* tetragonal NiCu4 [I4/m, No. 87]: r2SCAN+rVV10 volume per atom 11.0 Å^3/atom
* rhombohedral NaTi2BiO6 [R3, No. 146]: DFT (PBEsol) volume per atom 11.6 Å^3/atom
* ZrTi3Te8 [R-3m], -1.5% uniaxial strain along [1-100]: rVV10 volume per atom 29.5 Å^3/atom
* trigonal Ga5InN6 [P3m1, No. 156]: PET-OMAD-S (machine-learned potential) volume per atom 12.0 Å^3/atom
* rhombohedral ordered In0.8Al0.2Sb [R3m, No. 160]: BEEF-vdW volume per atom 35.9 Å^3/atom
* Zn2SnPbSb4 [I-4]: DFT (PBEsol) volume per atom 31.7 Å^3/atom
* hexagonal Ti3ZnN2 [P63/mmc, No. 194]: HISS volume per atom 11.7 Å^3/atom
* monoclinic CuAl [Pm, No. 6]: EAM (force field) volume per atom 14.5 Å^3/atom; vs expt.: CuAl (C2/m): volume = 14.03 Å³/atom (diffraction)
* WPt2Al [P4/mmm]: AM05 volume per atom 14.6 Å^3/atom
* cubic MgZrRu4 [F-43m, No. 216], +3% biaxial strain in the (001) plane: PET-OMAD-S (machine-learned potential) volume per atom 16.0 Å^3/atom
* W2Cr3Si [Amm2]: MS1 volume per atom 12.9 Å^3/atom
* tetragonal SrLa2S2F4 [I4/mmm, No. 139], -0.5% biaxial strain in the (001) plane: HISS+SOC volume per atom 17.9 Å^3/atom
* tetragonal RbLiZnO2 [I-4m2, No. 119]: DFT-LDA volume per atom 13.1 Å^3/atom
* tetragonal TiCuAl3 [I4mm, No. 107]: mBEEF volume per atom 14.7 Å^3/atom
* rhombohedral LaYSbTe [R3m, No. 160]: r2SCAN+SOC volume per atom 32.2 Å^3/atom
* rhombohedral KNbO3, +0.75% uniaxial strain along [1-100]: PET-OMat-S (machine-learned potential) (remark: doubtful: the cells may differ in a second way, such as a distortion that only some of them made, so their differences needn't come from the stated change) volume per atom 13.7 Å^3/atom; vs expt.: unstrained KNbO3 (P4mm): volume = 12.98 Å³/atom (diffraction)
* CoPt3 [Pm-3m]: DFT (r2SCAN) volume per atom 14.5 Å^3/atom; vs expt.: volume = 14.06 Å³/atom (diffraction)
* cubic Mg2AlNbO6 [Fm-3m, No. 225]: DFT (PBEsol) volume per atom 10.8 Å^3/atom
* Hf3SeS5 [R3]: optPBE-vdW volume per atom 23.7 Å^3/atom
* cubic TaRu2Ti [Fm-3m, No. 225]: DFT (PBEsol) volume per atom 14.8 Å^3/atom
* orthorhombic Zr4IrCu [Cmmm, No. 65]: HISS volume per atom 19.3 Å^3/atom
* NaAg4Br5 [I4/mmm], -0.8% biaxial strain in the (001) plane: DFT (r2SCAN) volume per atom 24.3 Å^3/atom
* hexagonal NbPtCu [P-6m2, No. 187]: hybrid DFT (HSE06) volume per atom 14.8 Å^3/atom
* In3AlP3As [Pmm2]: r2SCAN+D3(BJ)-ATM volume per atom 24.7 Å^3/atom
* tetragonal ZnInAl [P4/nmm, No. 129]: DFT (r2SCAN) volume per atom 19.0 Å^3/atom
* monoclinic MgHgZnCdTe4 [Cm, No. 8]: r2SCAN+D4+SOC volume per atom 32.7 Å^3/atom
* tetragonal Ba2Cu2CoO2Se2 [I4/mmm, No. 139]: DFT (r2SCAN) (remark: doubtful) volume per atom 18.4 Å^3/atom
* Cd2Zn2STe3 [Pm]: DFT (r2SCAN) (remark: doubtful: two programs disagree under PBEsol) volume per atom 29.3 Å^3/atom
* orthorhombic MgPd5 [Cmmm, No. 65], +2.4% biaxial strain in the (001) plane: PET-MAD-S 1.6 (machine-learned potential) volume per atom 15.2 Å^3/atom
* orthorhombic WNiB [Cmcm, No. 63]: DFT (PBEsol) volume per atom 10.3 Å^3/atom
* tetragonal Sc4Ti4Si3Ge [I4mm, No. 107]: r2SCAN+SOC volume per atom 18.2 Å^3/atom
* Ru2RhAl3 [Cmmm]: OFR2 volume per atom 13.2 Å^3/atom